Computed values

orthorhombic HfSrTe6 (space group Amm2), atomically thin sheet, 1L
functional: PBE+D3(BJ)
formation energy: -0.57 eV per atom

SnSi2S6 (space group C2)
functional: DFT (PBEsol)
formation energy: -0.48 eV per atom

δ′-niobium(III) nitride
functional: DFT (LDA)
remark: doubtful: it includes the strain energy of another functional's geometry
formation energy: -1.76 eV per atom
experiment: NbN (phase not stated): formation enthalpy = -59 kcal/mol (298 K)

Fe2PtNi (space group Pmmm)
functional: WC
remark: doubtful: it includes the strain energy of another functional's geometry
formation energy: -0.13 eV per atom

triclinic AlScGa2O6 (space group P1)
functional: SevenNet-0 (machine-learned potential)
formation energy: -2.55 eV per atom

NiAg3 (space group Pm-3m)
functional: rSCAN
remark: doubtful: it includes the strain energy of another functional's geometry
formation energy: 0.22 eV per atom

monoclinic ordered Hf0.5Ti0.5O2 (space group P2_1/m)
functional: DFT (PBEsol)
formation energy: -3.27 eV per atom
experiment: HfTiO4 (orthorhombic alpha-PbO2 type, disordered, Pbcn): formation enthalpy = -2034 kJ/mol (powder, 298 K, oxide-melt solution calorimetry with tabulated oxide enthalpies)

rhombohedral Al2In3AsSb4 (space group R3m)
functional: PET-OMat-S (machine-learned potential)
formation energy: -0.12 eV per atom

monoclinic Zn3STe2 (space group Cm)
functional: DFT (PBEsol)
remark: doubtful: it includes the strain energy of another functional's geometry
formation energy: -0.48 eV per atom

tetragonal NbTa2C3 (space group I4/mmm)
functional: SevenNet-0 (machine-learned potential)
formation energy: -0.61 eV per atom

tetragonal Ni2BaP2 (space group I4/mmm)
functional: WC
remark: doubtful: it includes the strain energy of another functional's geometry
formation energy: -0.86 eV per atom

monoclinic RbBSe3 (space group P2_1/c)
functional: PET-MAD-S 1.6+D3(BJ) (machine-learned potential)
formation energy: -0.69 eV per atom

monoclinic GaIn2As3 (space group Cc)
functional: PET-OMat-S+D3(BJ) (machine-learned potential)
formation energy: -0.20 eV per atom

orthorhombic Al2Ni (space group Immm)
functional: DFT (r2SCAN)
remark: doubtful: it includes the strain energy of another functional's geometry
formation energy: -0.40 eV per atom

rhombohedral ordered NiS0.5Te0.5 (space group R3m)
functional: PBE+D3(BJ)
formation energy: -0.23 eV per atom

rhombohedral Hf8C5 (space group R-3m)
functional: DFT (r2SCAN)
remark: doubtful: it includes the strain energy of another functional's geometry
formation energy: -0.91 eV per atom

monoclinic ordered Ti0.5Zr0.5O2 (space group P2_1/c)
functional: vdW-DF-cx
remark: doubtful: it includes the strain energy of another functional's geometry
formation energy: -3.37 eV per atom
experiment: ZrTiO4 (Pbcn): formation enthalpy = -2024.1 kJ/mol (298 K)

orthorhombic Ga2In3As4Sb (space group Imm2)
functional: PBE+D3(BJ)
remark: doubtful: it includes the strain energy of another functional's geometry
formation energy: -0.16 eV per atom

hexagonal Co6MgSi5Ge (space group P-6m2)
functional: DFT (r2SCAN)
formation energy: -0.29 eV per atom

rutile titanium(IV) oxide (space group P4_2/mnm)
functional: DFT (PBE)
remark: doubtful: it includes the strain energy of another functional's geometry
formation energy: -2.99 eV per atom
experiment: formation enthalpy = -943.9 kJ/mol, or -3.261 eV/atom (298 K, CODATA review of thermochemical data)

trigonal ditantalum carbide (space group P-31m)
functional: MACE-MPA-0 (machine-learned potential)
formation energy: -0.59 eV per atom
experiment: Ta2C (P-3m1): formation enthalpy = -210 kJ/mol (298.15 K)

SiGe2N4 (space group Fd-3m)
functional: PBE+D2
remark: doubtful: it includes the strain energy of another functional's geometry
formation energy: -0.36 eV per atom

orthorhombic Al2GaIn2Sb5 (space group Imm2)
functional: MACE-MPA-0 (machine-learned potential)
formation energy: -0.14 eV per atom

rutile hafnium(IV) oxide
functional: DFT (LDA)
remark: doubtful: it includes the strain energy of another functional's geometry
formation energy: -3.81 eV per atom
experiment: HfO2 (monoclinic, P21/c): formation enthalpy = -1113 kJ/mol (298 K)